First-principles data

Crystal; Symmetry; Functional; Calculated fundamental gap including spin–orbit effects [eV]; expt.
Ba2Au4In3Ge; P-4m2; r2SCAN meta-GGA; 0.00; -
Hf2TiRh3; P-3m1; r2SCAN meta-GGA; 0.00; -
Ca2 Cu1 Ir1 N2; Pmmm; r2SCAN meta-GGA; 0.00; -
Ag2 Au2 Mg2 Sc1 Zr1; P-4m2; r2SCAN meta-GGA; 0.00; -
Ca2NiIr3Si4; P-4m2; r2SCAN meta-GGA; 0.00; -
Cu1 Pt4; R-3m; r2SCAN meta-GGA; 0.00; -
As1 Au1 F1 La1; P4/nmm; HSE06 hybrid DFT; 0.00; -
Au1 Ga1 In1; F-43m; r2SCAN meta-GGA; 0.00; -
TlTe (thallium monotelluride); I4/mcm; HSE06 hybrid DFT; 0.00; -
P2 Pd7 Sn1 Te2; I4/mmm; HSE06 hybrid DFT; 0.00; -
ordered Hf0.5Zr4.5Al; P4/mmm; r2SCAN meta-GGA; 0.00; -
Fr3 P2; C2/c; r2SCAN+rVV10; 0.00; -
C15b-type YbCu4In; -; r2SCAN meta-GGA; 0.00; band gap 0 eV (C15b (AuBe5 type), a metal, no gap)
Fe2 Pt2 Rh7; P-1; r2SCAN meta-GGA; 0.00; -
Cu1 Si1 Ta1; Pnma; r2SCAN meta-GGA; 0.00; -
TaVGaC; P-3m1; r2SCAN meta-GGA; 0.00; -
Ge2 Ir2 La1; P4/nmm; r2SCAN meta-GGA; 0.00; band gap 0 eV (a metal, no gap)
Ir1 Ni1 Sb1; P4/nmm; HSE06 hybrid DFT; 0.00; -
Au4 Pd3 Zn1; C2/m; r2SCAN meta-GGA; 0.00; -
Al20 Ti2 Yb1; Fd-3m; r2SCAN meta-GGA; 0.00; -
MgAu2In; P2/m; r2SCAN meta-GGA; 0.00; -
Cu1 Fe2 Ir9; P4/mmm; r2SCAN meta-GGA; 0.00; -
In1 Ir2 Rh1 Y3 Zn2; Amm2; r2SCAN meta-GGA; 0.00; -
As4 La2 Ni1 Pt3; P-4m2; r2SCAN meta-GGA; 0.00; -
Cu2 Ni5 Ta1; I4/mmm; r2SCAN meta-GGA; 0.00; -
Sb1 Se3 Y4; Cmmm; r2SCAN+rVV10; 0.00; -
Cr4 V1 W3; P4/mmm; r2SCAN meta-GGA; 0.00; -
Hf4 Pt1 Zn3; Pmm2; r2SCAN meta-GGA; 0.00; -
Ac1 Br1 Rh1; R-3m; HSE06 hybrid DFT; 0.00; -
Al1 Au4 La2 Si3; P-4m2; r2SCAN meta-GGA; 0.00; -
Hf2TiNi4As4; Pm; r2SCAN meta-GGA; 0.00; -
LaPt4Zn; F-43m; r2SCAN meta-GGA; 0.00; -